DFT results

1. C₂H₃AgN₆O₂ [P2₁/c]: r2SCAN+rVV10 volume per atom 9.7 Å³ per atom [experiment: volume 10.10 Å³/atom (100 K, diffraction)]
2. MoCo$_2$ [Cmcm, orthorhombic]: DFT-r2SCAN volume per atom 12.3 Å³ per atom
3. ZrFeNiAl [F-43m, cubic]: DFT-r2SCAN volume per atom 14.2 Å³ per atom
4. Li3AmTe3 [R-3]: r2SCAN+rVV10 volume per atom 28.3 Å³ per atom